Simulation summary

[HSE06] cubic Hg3Na4FrF12 (space group Im-3): maximum magnitude of the atomic-sphere moment μ(Hg) = 0.11 μB
[HSE06] monoclinic CrInRbCl6 (space group C2): maximum magnitude of the atomic-sphere moment μ(Cr) = 3.46 μB
[HSE06] monoclinic Ca2SrF7 (space group Cm): maximum magnitude of the atomic-sphere moment μ(F) = 0.68 μB
[HSE06] Rb3Tl3CrCl8 (space group C2/m): maximum magnitude of the atomic-sphere moment μ(Cr) = 3.50 μB
[HSE06] Rb3Nb2Br9 (space group P63/mmc): maximum magnitude of the atomic-sphere moment μ(Nb) = 0.60 μB
[HSE06] rhombohedral ULi2NaCl6 (space group R3): maximum magnitude of the atomic-sphere moment μ(U) = 2.72 μB
[HSE06] triclinic C8H20Cu3N2O14P4 (space group P-1): maximum magnitude of the atomic-sphere moment μ(Cu) = 0.77 μB
[HSE06] triclinic IrP2O7 (space group P-1): maximum magnitude of the atomic-sphere moment μ(Ir) = 0.51 μB
[HSE06] triclinic Cu2TlK2Cl6 (space group P-1): maximum magnitude of the atomic-sphere moment μ(Cu) = 0.43 μB
[HSE06] cubic Mn3Cr4CmO12 (space group Im-3): max abs(m_Cm) within atomic spheres = 6.65 μB, maximum magnitude of the atomic-sphere moment μ(Mn) = 3.41 μB, maximum magnitude of the atomic-sphere moment μ(Cr) = 2.44 μB
[HSE06] triclinic C12H10Cu3N36O2 (space group P-1): maximum magnitude of the atomic-sphere moment μ(Cu) = 0.75 μB
[HSE06] SrLaCrO4 (space group I4mm): maximum magnitude of the atomic-sphere moment μ(Cr) = 2.36 μB; vs expt.: SrLaCrO4 (tetragonal K2NiF4-type layered perovskite, I4/mmm): ordered moment = 2.25 μB (single crystal, for Cr, 4 K, single-crystal neutron diffraction)